1. BaK2MnO8V2 [P-3m1, trigonal], biaxially strained by -2% in the (11-20) plane: HSE06 net spin moment 0.36 μB/atom
2. FeRh2Al4 [I4/mmm]: PBEsol+SOC density of states within about 0.2 eV of the Fermi energy 0.406 states/eV per atom
3. Ag2CdS3SiTe [Cm, monoclinic], biaxially strained by +0.8% in the (001) plane: PBEsol calculated bandgap energy 0.48 eV
4. BrF2Na [R-3m, rhombohedral], biaxially strained by -1.2% in the (0001) plane: WC atomic volume 18.5 A^3/atom
5. Mg3S4Se2Zn3 [P3m1, trigonal]: PET-OMAD-S (machine-learned potential) bulk modulus B 60 GPa
6. Sc2O3 [P63/mmc]: LC-ωPBE calculated bandgap energy 10.20 eV [measured: Sc2O3 (Ia-3): band gap = 6.3 eV]
7. Au2HfRb2Te4 [C2/m, monoclinic]: PET-OMat-S (machine-learned potential) formation energy from the elements -0.66 eV atom⁻¹
8. Cl6Hf2Rb [P-31m, trigonal]: r2SCAN density 4.171 g/cm^3, avg. NN distance r_NN 2.625 Å, a-axis length 6.019 Å, lattice constant c 8.315 Å, mean bond length between the Rb site and its 6 nearest neighbours 3.279 Å
9. BN [P-6m2], +3% uniaxial strain along [1-100], other dimensions held: GFN1-xTB (tight binding) (remark: doubtful) orientationally averaged effective hole mass (harmonic average) 1.895 m_e
10. Co2Ni3Pt3 [Pm, monoclinic]: EAM (force field) bulk modulus B 204 GPa
11. Au4In3Sb2Sn3 [R3m, rhombohedral]: PBEsol density of states within about 0.4 eV of the Fermi energy 0.430 states/eV per atom
12. NTi [P-6m2, hexagonal], in the MoN lattice: HSE06 density of states within about 0.2 eV of the Fermi energy 0.092 states/eV per atom, degree of spin polarisation around E_F -18.76 %, highest spin magnetic moment among all atomic sites 0.791 μ_B
13. CoFe6 [R-3m, rhombohedral]: rVV10 density of states within about 0.2 eV of the Fermi energy 0.854 states/eV per atom, degree of spin polarisation around E_F 36.87 %, shear modulus (VRH average) 88.92 GPa, Hill-averaged Young's modulus 229.9 GPa, stiffness matrix element C11 318.2 GPa, stiffness matrix element C12 129.0 GPa
14. AuS3SrY [Cmcm, orthorhombic]: MACE-MPA-0+D3(BJ) (machine-learned potential) formation energy from the elements -1.71 eV atom⁻¹
15. AgCu7 [Fm-3m, cubic]: EAM (force field) (remark: without LO-TO splitting) highest-frequency Γ mode without LO–TO splitting 263 cm^-1
16. Fe3Ge2Zn [P6/mmm, hexagonal]: LDA density of states within about 0.2 eV of the Fermi energy 0.618 states/eV per atom, degree of spin polarisation around E_F -38.24 %, highest spin magnetic moment among all atomic sites 1.596 μ_B
17. CuO7S2Ta [Cmcm, orthorhombic]: MACE-MPA-0+D3(BJ) (machine-learned potential) (remark: without LO-TO splitting) highest-frequency Γ mode without LO–TO splitting 954 cm^-1
18. Pt2Fe5Pd [Imm2], on the lattice of Mn2Fe5Pd: HISS calculated bandgap energy 0.00 eV
19. C18H10Se2 [P21/c]: r2SCAN+D3(BJ) formation energy from the elements 0.01 eV atom⁻¹
20. CN3NbZr3 [Amm2, orthorhombic]: r2SCAN atomic volume 11.9 A^3/atom
21. HgO5Zn4 [C2/m, monoclinic]: AM05 formation energy from the elements -1.17 eV atom⁻¹
22. Fe3MnSi4 [R3, rhombohedral], biaxially strained by +0.8% in the (0001) plane: PBEsol a-axis length 6.321 Å, lattice constant c 7.655 Å, density 6.297 g/cm^3, avg. NN distance r_NN 2.274 Å, d_min(Fe–first shell) 2.275 Å, longest Fe–X distance (X = first-shell neighbor) 2.766 Å
23. BaVI4 [P2/m], spins parallel: rMS-RPBEl highest spin magnetic moment among all atomic sites 2.669 μ_B
24. Sc3SbSe2Te4 [Pm]: LDA calculated smallest direct gap 0.545 eV
25. AuCu2In8Pd [I4/mmm, tetragonal]: PET-OMat-S (machine-learned potential) min. optical phonon freq. at Γ (imag. as negative) 58.46 cm^-1
26. TaPtSi [Pnma]: r2SCAN+D3(BJ)-ATM+SOC calculated bandgap energy 0.00 eV
27. CoGaU [P-62m, hexagonal], biaxially strained by +2.4% in the (0001) plane: r2SCAN (remark: doubtful) atomic volume 17.1 A^3/atom
28. MoTe4W [Amm2, orthorhombic]: r2SCAN (remark: doubtful) conduction-band effective mass 0.53 m_e
29. C14H18Ag2Cl4N2 [C2/m]: r2SCAN+D3(BJ) calculated bandgap energy 0.61 eV
30. CuGeLa [P-6m2, hexagonal], biaxially strained by -0.75% in the (0001) plane: r2SCAN atomic volume 21.8 A^3/atom
31. BaPRu2Sb [I4mm, tetragonal]: PET-OMAD-S (machine-learned potential) atomic volume 21.5 A^3/atom
32. CdK2Se4Si [I-42m, tetragonal]: PBEsol density 3.517 g/cm^3, avg. NN distance r_NN 2.548 Å, a-axis length 5.782 Å, lattice constant c 15.10 Å, mean bond length between the K site and its 4 nearest neighbours 3.137 Å